GGA-PBEsol gives Na9O3(PO4) (P-4m2) a volume of 16 Å³/atom.

r²SCAN gives Ti3Re2AlB4 (P63/mmc) a volume of 11 Å³/atom.

r²SCAN predicts that Ag35Se (P-6m2) has a volume of 17 Å³/atom.

HSE gives Li2CdGeO4 (Pmn21) a volume of 12 Å³/atom. As measured, it has a volume of 11.65 Å³/atom (diffraction).